| Compound | Symmetry | Functional | Remark | V/N [A^3/atom] | experimental value |
|---|---|---|---|---|---|
| FrZnAs | P-6m2 | PET-MAD-S 1.6 (machine-learned potential) | - | 32 | - |
| FrAuI2Cl | I4/mmm | PET-MAD-S 1.6 (machine-learned potential) | - | 37 | - |
| CaCoF4 | I41/a | r2SCAN | - | 13 | - |
| Li2V2Os2SnPb | P-4m2 | SOGGA | - | 15 | - |
| hexagonal ordered Ba0.5Sr0.5O | P-6m2 | PBEsol | - | 18 | - |
| La2SbO2 | I4/mmm | r2SCAN | - | 23 | - |
| orthorhombic MgTe | Pmmn | PET-OMat-S (machine-learned potential) | - | 37 | MgTe (P63mc): volume 33.00 Å³/atom (diffraction) |
| monoclinic In3TiSn2O6 | C2/m | r2SCAN | - | 15 | - |
| rhombohedral ordered YTe0.5S0.5 | R3m | r2SCAN | - | 25 | - |
| triclinic Zr3SnSe6Te2 | P1 | rev-vdW-DF2 | - | 28 | - |
| Rb2KAg3C6 | C2/m | r2SCAN | - | 26 | - |
| monoclinic La2Lu2Co2Sn5 | Cm | PET-OMat-S (machine-learned potential) | - | 25 | - |
| orthorhombic BaNb2O6 | Pbam | HSE06 | - | 14 | BaNb2O6 (P21/c): volume 13.86 Å³/atom (diffraction) |
| AgGaSTe | I212121 | HSE06 | - | 26 | - |
| monoclinic MnFePt2Ni7 | Cm | r2SCAN | - | 12 | - |
| orthorhombic BaNiGe | Pnma | PBEsol | - | 24 | volume 25.03 Å³/atom (293 K, diffraction) |
| orthorhombic BeHg3TeS3 | Amm2 | r2SCAN | - | 25 | - |
| wurtzite HgTe | - | Stillinger-Weber (force field) | - | 34 | HgTe (F-43m): volume 33.70 Å³/atom (diffraction) |
| tetragonal ordered AlAs0.5P0.5 | P4/mmm | PBEsol | - | 17 | - |
| LiAlSe2 | P-4m2 | PBEsol | - | 23 | - |
| monoclinic Nb2W8Mo | C2/m | PET-MAD-S 1.6 (machine-learned potential) | - | 16 | - |
| rhombohedral Sc4PdCu2Ga | R-3m | r2SCAN+rVV10 | - | 17 | - |
| cubic ZrRhZnIn | F-43m | SevenNet-l3i5 (machine-learned potential) | - | 18 | - |
| orthorhombic K2Pd3Se4 | Fmmm | r2SCAN | - | 26 | - |
| tetragonal Hf2Co2Au | P4/mbm | r2SCAN | - | 16 | - |
| Mn3Sn | Fm-3m | PBEsol | not the ground state | 14 | Mn3Sn (P63/mmc): volume 15.77 Å³/atom (diffraction) |
| monoclinic ordered Al4P2.5As0.5Bi | Pm | HSE06 | - | 23 | - |
| monoclinic BaCaCuO3 | C2/m | r2SCAN | - | 15 | - |
| orthorhombic Cs2SiF2Br2Cl2 | Fmmm | PET-MAD-S 1.6 (machine-learned potential) | - | 30 | - |
| monoclinic ordered Sn0.5Ge0.5C4 | Cm | r2SCAN | - | 9 | - |
| tetragonal ordered GaP0.2As0.8 | I-4m2 | r2SCAN+D3(BJ) | - | 22 | - |
| cubic MgRh2Si | Fm-3m | HSE06 | - | 13 | - |